Compound	Symmetry	System	expt.	Functional	Remark	Result
K6Cl5Br	P2/m	(110) surface, 11.8 Å film	-	PBE+D3	doubtful: it includes the strain energy of another functional's geometry	E_surf 0.52 J/m^2
gamma-MoC(11-20) surface	No. 187	10.2 Å slab	-	PET-OMat-S (machine-learned potential)	-	E_surf 3.45 J/m^2
hexagonal Pd2Ge	P-62m	-	-	r2SCAN meta-GGA	-	ΔHf -0.53 eV/atom
marcasite FeTe2(0 1 0) surface	No. 58	12.5 Å slab	-	MACE-MPA-0 (machine-learned potential)	-	E_surf 0.54 J/m^2
CdSb(0 1 0) surface	No. 61	8.3 Å slab	-	r2SCAN meta-GGA	-	IP 4.67 eV
rutile HfO2(0 0 1) surface	No. 136	4.8 Å slab	-	DFT (PBE)	-	IP 4.72 eV
fluorite-type Al2Cu	Fm-3m	-	Al2Cu (I4/mcm): volume = 14.96 Å³/atom (diffraction)	DFT (PBE)	-	atomic volume 16.1 A^3/atom
Au6Cu(11-20) surface	No. 166	5.8 Å slab	-	DFT (PBE)	-	electron work function 4.86 eV
W2S3Se	No. 25	neutral S vacancy defect (site 1 of 3), 24-atom supercell, referenced to the pure elements	-	MACE-MPA-0+D3(BJ) (machine-learned potential)	-	defect formation energy 3.22 eV
CrFe2	-	(10-10) film, thickness ≈ 10 Å, indexed as {211} in the underlying cubic cell, Mn substituted for the outermost Fe	-	DFT (PBEsol)	doubtful	total magnetic moment per atom 1.27 Bohr magnetons per atom
LaLuO3	Pnma	-	-	DFT (PBE)	doubtful: it includes the strain energy of another functional's geometry	ΔHf -3.44 eV/atom
WReS4	No. 12	sheet, 2 layers thick	-	r2SCAN+D3(BJ)	-	electron work function 4.36 eV
SrFe2As2	I4/mmm	-	-	SevenNet-0 (machine-learned potential)	-	ΔHf -0.59 eV/atom
HfZrSe4	No. 12	-	-	r2SCAN+D3(BJ)	-	unit cell dimension a 13.98 Å; b lattice parameter 3.767 Å; cell parameter along the c axis 6.519 Å; crystal density 6.406 g/cm^3; average distance from each atom to its closest neighbor 2.667 Å; conventional-cell β 117.8 degrees
2H-TaS2	-	sheet, 2 layers thick	-	PBE+D3(BJ)	-	cleaving energy 0.55 J/m^2
Ta3NbS7Se	P3m1	Cl substituting for Se, 1 in 4	-	r2SCAN+D3(BJ)	doubtful: the cells may differ in a second way, such as a distortion that only some of them made, so their differences needn't come from the stated change	substitutional energy -1.35 eV
cadmoselite (CdSe)	-	Mg incorporated on the Cd sublattice, 1/18 substitution	undoped CdSe (P63mc): band gap = 1.74 eV (300 K)	HSEsol	-	calculated largest Eg near the Fermi energy 1.536 eV; calculated energy of the lowest unoccupied state relative to the highest occupied state 1.536 eV
Al2PSb	No. 160	-	-	DFT (PBEsol)	-	atomic volume 24.5 A^3/atom
SnSi3O8	C2/m	-	-	DFT-LDA	-	atomic volume 8.7 A^3/atom
Ta3Cu(1 1 1) surface	No. 221	9.3 Å slab	-	DFT (PBEsol)	-	electron work function 4.73 eV
GeSi3(1 0 0) surface	No. 10	H-terminated 6.4 Å slab	-	HSE06@PBE	-	E_vac − E_CBM 3.21 eV
rock salt BaSe(1 1 0) surface	No. 225	9.3 Å slab	BaSe (cubic, Fm-3m): ionisation energy = 4.7 eV (298 K, photoelectric threshold)	DFT (PBEsol)	-	IP 3.97 eV
CdHgZn2Se4	No. 6	-	-	MACE-MPA-0 (machine-learned potential)	-	excess enthalpy over a mechanical mixture of R3m CdZnSe2 and R3m HgZnSe2 0.367 meV/atom
Si4GeSn3	No. 160	-	-	DFT (PBE)	-	DOS within ~0.4 eV of EF 0.049 states/eV per atom
Ga8Te3SeS4	-	sheet	-	WC	-	alloy formation energy referenced to the corresponding Ga2SeS and Ga2TeS sheets 3.383 meV/atom
Cd3HgS2Se2(0 1 0) surface	No. 8	6.5 Å slab	-	PET-OMAD-S+D3(BJ) (machine-learned potential)	-	E_surf 0.54 J/m^2
Na3BiO4	P2/c	-	a = 5.871, b = 6.696 Å (diffraction, on the paper's own axes)	r2SCAN meta-GGA	-	unit cell dimension a 5.828 Å; b lattice parameter 6.665 Å; cell parameter along the c axis 5.655 Å
CaGa2C2	No. 10	-	-	DFT (PBE)	-	unit cell dimension a 4.219 Å; b lattice parameter 3.299 Å; cell parameter along the c axis 5.693 Å; crystal density 4.421 g/cm^3; average distance from each atom to its closest neighbor 2.147 Å; conventional-cell β 105.2 degrees
HfNbCN	R3m	(11-20) surface, 9.5 Å film	-	DFT (PBE)	doubtful	DOS within ~0.2 eV of EF 0.272 states/eV per atom
CuAu2(0 0 1) surface	No. 15	4.6 Å slab	-	PET-MAD-S 1.6 (machine-learned potential)	-	E_surf 0.96 J/m^2
Ti2VCN2(11-20) surface	No. 156	7.4 Å slab	-	DFT (PBEsol)	-	E_surf 3.09 J/m^2
wurtzite GaN	No. 186	-	bulk modulus = 187 GPa (wurtzite, high-pressure X-ray diffraction)	DFT (PBEsol)	-	bulk modulus B0 189 GPa